Calculated properties

Compound	Symmetry	Case	measured	Method	Formation energy [eV per atom]
mazorite (barium orthophosphate)	-	-	formation enthalpy -998 kcal/mol (298 K)	PBE	-2.9
colquiriite-type LiSrFeF6	-	-	-	r2SCAN+U	-3.3
iron antimonide (Fe3Sb2)	P-6m2	-	-	r2SCAN	0.2
ScAuSi	F-43m	-	-	r2SCAN	-0.7
magnesium platinum hydride (Mg4Pt3H6)	Im-3m	-	-	r2SCAN	-0.6
sodium cobalt fluoride (Na2CoF4)	Pbam	-	-	r2SCAN+U	-2.7
gadolinium iron nickel silicide (GdFeNi4Si3)	P4/mmm	-	-	r2SCAN	-0.6
LuHfIrZn	P4/nmm	-	-	r2SCAN	-0.7
rubidium silver niobium sulfide (RbAg2NbS4)	P-1	-	-	r2SCAN	-0.9
potassium sodium molybdenum fluoride (K2NaMoF6)	Fm-3m	-	-	PBE	-2.6
cubic perovskite thallium cadmium fluoride	-	-	-	HSEsol	-2.1
intermetallic Ti4NiBi2	I4/mcm	-	-	r2SCAN+rVV10	-0.4
mercury manganese fluoride (Hg7Mn3F20)	R-3m	-	-	r2SCAN+U	-2.0
lithium cobalt silicide (LiCoSi2)	Fm-3m	-	-	r2SCAN	-0.2
cesium potassium zinc arsenide (Cs2KZn3As3)	P-6m2	-	-	r2SCAN+rVV10	-0.6
Yb2Ga	Pnma	-	-	r2SCAN	-0.5
potassium iron nitride (K2FeN2)	I4/mmm	-	-	r2SCAN	0.3
CuBS2	C222	-	-	r2SCANh	-0.4
LuSbTe	P4/nmm	-	-	r2SCAN	-1.1
CoSbOF3	C2/m	-	-	r2SCAN+U	-2.1
rubidium tetrabromoaurate (RbAuBr4)	C2/c	-	RbAuBr4 (P21/c): formation enthalpy -497.5 kJ/mol (isoperibol solution calorimetry)	r2SCAN+rVV10	-0.9
intermetallic CrIr	P63/mmc	-	-	r2SCAN	-0.2
EuBe3Al2O7	Cm	-	-	r2SCAN	-3.1
Li3AlSiO5	Pna21	-	-	r2SCAN	-2.8
gadolinium oxybromide (GdOBr)	Pmmn	-	-	PBE	-2.8
rubidium beryllium fluoride (RbBeF3)	Pnma	-	-	r2SCAN+rVV10	-3.4
intermetallic TiMnCoSn	R-3m	-	-	PBEsol	-0.3
LiBH4	Cmc21	-	LiBH4 (Pnma): formation enthalpy -190.8 kJ/mol (298 K)	PBE	-0.3
strontium protactinium oxide (SrPa2O6)	Immm	spin-restricted	-	r2SCAN	-3.8
Mg2Rh3Ga	P-3m1	-	-	r2SCAN	-0.7
NaNbOBr4	P1	-	-	r2SCAN+rVV10	-1.6
hexagonal antiperovskite Ba3BiN	-	-	-	r2SCAN+rVV10	-1.1